Simulation summary

molybdenum mononitride (P6_3/mmc), -1% isotropic strain within the (11-20) plane by DFT-r2SCAN => volume per atom 10 Å³ per atom [observed: unstrained MoN (P63mc): volume = 10.01 Å³/atom (diffraction)]
Ti5Se4 (I4/m) by DFT-PBEsol => volume per atom 18 Å³ per atom